Calculated properties

Crystal	Space group	System	Method	Remark	Top optical phonon [cm-1]	lab value
Al2In	I4/mmm, #139	under 8 GPa	PET-OMAD-S (machine-learned potential)	without LO-TO splitting	314	-
Ga6Co6Mg	P6/mmm, #191	-	PET-OMat-S (machine-learned potential)	without LO-TO splitting	315	-
Sn6SiC5	Cm, #8	-	PET-OMAD-S (machine-learned potential)	without LO-TO splitting	1577	-
Ga2InN3	I-4m2, #119	+2% strain along the [001] axis, no transverse cell relaxation	GFN1-xTB (tight binding)	without LO-TO splitting	460	-
Rb3Sb	Fm-3m	at 2 GPa	r2SCAN	without LO-TO splitting	99	-
NiAl	R-3m	+0.8% biaxial strain in the (0001) plane	LDA	without LO-TO splitting	368	-
GaBAsP	R3m, #160	+1.5% strain applied along the [1-100] axis	r²SCAN+rVV10	without LO-TO splitting	718	-
GaIn2Sb2As	Cm, #8	-	revPBE+D3(BJ)	doubtful: the pseudopotential, basis or grid may have caused an error; without LO-TO splitting	255	-
ordered Sn0.5Ge0.25Si0.25	P-4m2, #115	(001)-plane biaxial strain: -1.5%, cell clamped out of plane	PBE+D3	doubtful: the k-mesh, or the interpolation on it, may be too coarse; without LO-TO splitting	329	-
ordered Ge0.75Si0.25	R3m, #160	-2.4% biaxial strain parallel to (11-20)	PBE	without LO-TO splitting	404	-
AuCo3La2Si4	P-4m2, #115	-	SevenNet-0 (machine-learned potential)	without LO-TO splitting	344	-
Ti3SrBa2O9	Pmm2, #25	-	MACE-MPA-0 (machine-learned potential)	without LO-TO splitting	751	-
ordered Sn0.5Ge0.5Se	-	2D sheet	LDA	without LO-TO splitting	224	-
Cd3S2Se	P3m1, #156	-	r2SCAN	without LO-TO splitting	291	-
Na6TaNbO16	C2	-	SevenNet-l3i5 (machine-learned potential)	without LO-TO splitting	935	-
beta-SiC	-	(001)-plane biaxial strain: +3%, cell clamped out of plane	PBEsol	without LO-TO splitting	738	unstrained SiC (3C (zinc blende), F-43m): highest zone-centre phonon = 797.5 cm⁻¹ (292 K, FTIR reflectance)
SrCsI3	Pm-3m, #221	-	PBE	without LO-TO splitting	129	-
epsilon-Ti2N	P4_2/mnm, #136	+3% strain along the [100] axis, no transverse cell relaxation	GFN1-xTB (tight binding)	without LO-TO splitting	319	-
vacancy-ordered double perovskite PdCs2I6	-	+2% strain applied along the [110] axis	PBEsol	without LO-TO splitting	201	-
InGaSb2	P3m1	-3% biaxial strain in the (0001) plane, other dimensions held	PBE	without LO-TO splitting	208	-
1T-SnS2	-	+1% biaxial strain parallel to (0001)	r²SCAN+rVV10	without LO-TO splitting	343	unstrained SnS2 (P-3m1): highest zone-centre phonon = 339 cm⁻¹ (single crystal, room-temperature far-infrared reflectivity)
MoSe2	-	2D sheet, biaxial strain ε∥ = -2%	LDA	without LO-TO splitting	365	-
BaTe2	I4/mcm, #140	+1% biaxial strain parallel to (001)	PBEsol	without LO-TO splitting	172	-
WMoS2Te2	P-6m2, #187	+0.75% biaxial strain parallel to (0001)	MACE-MPA-0+D3(BJ) (machine-learned potential)	without LO-TO splitting	401	-